lead metavanadate in P-31m / HSE06 / calculated VBM–CBM gap 1.11 eV; vs experiment: PbV2O6 (Pnma): band gap = 2.6 eV
Cu4TiS4 in P-43m, temperature: 300 / Boltzmann equation in PET-MAD, on a structure that the potential relaxed and DFT didn't / relative weight of the Wigner coherence term in κ_lat at 300 K (BTE with an ML interatomic potential) 4 % / τ_4ph⁻¹/τ_tot⁻¹ for heat-carrying phonons at T = 300 K (machine-learned potential, Boltzmann equation) 22 % / Λ at κ_cum/κ_L = 0.5 (MLP-based phonon BTE, 300 K) 81.7 nm / MLIP lattice thermal conductivity in the a direction at 300 K from the phonon BTE 3.59 W/(m·K) / κ_L along b at 300 K (BTE, MLIP) 3.59 W/(m·K) / κ_ph ∥ c (300 K, BTE, ML potential) 3.59 W/(m·K)